Nb2ZrHfSe8 (space group Pmm2), at 7.5 GPa by PET-MAD-S 1.6 (machine-learned potential) -> atomic volume 21.5 Å3/atom
fluorite-type tin dioxide by PBEsol -> atomic volume 11.0 Å3/atom [experiment: SnO2 (P42/mnm): volume = 11.92 Å³/atom (diffraction)]
Mn2As (dimanganese arsenide) (space group P4/nmm), no spin by PBEsol -> atomic volume 12.1 Å3/atom [experiment: Mn2As (P4/nmm): volume = 14.86 Å³/atom (diffraction)]
CuFeLi2O4 (space group I-4m2), -0.5% uniaxial strain along [001] by PBEsol -> atomic volume 8.4 Å3/atom
CSiO4 (space group F-43m) by PBEsol -> atomic volume 13.4 Å3/atom
Au2BaSe2 (space group I4/mmm) by PBE+D3 -> atomic volume 24.0 Å3/atom
Ga2Sc3N5 (space group I4/mmm) by PET-MAD-S 1.6 (machine-learned potential) -> atomic volume 10.6 Å3/atom
BiZnHgCl (space group P3m1) by PET-OMat-S (machine-learned potential) -> atomic volume 34.1 Å3/atom
Co3Pd2 (space group I4/mmm) by SevenNet-0 (machine-learned potential) -> atomic volume 12.8 Å3/atom
Ni2MnCrAs2 (space group P-62m) by PBEsol -> atomic volume 12.8 Å3/atom
CdI2-type hafnium diselenide by PBE+D3(BJ) -> atomic volume 24.3 Å3/atom
AgRb2SbI6 (space group P4/mmm) by WC -> atomic volume 41.0 Å3/atom
CuAu-type PtNi by PBE -> atomic volume 13.4 Å3/atom
C36 Laves phase Co2Nb by MACE-MPA-0 (machine-learned potential) -> atomic volume 12.8 Å3/atom [experiment: Co2Nb (Fd-3m): volume = 12.95 Å³/atom (diffraction)]
CdNiO2 (space group R-3m), +2.4% biaxial strain in the (0001) plane by PET-OMat-S (machine-learned potential) -> atomic volume 11.7 Å3/atom
MoW5NbTa (space group R3m) by LDA -> atomic volume 15.8 Å3/atom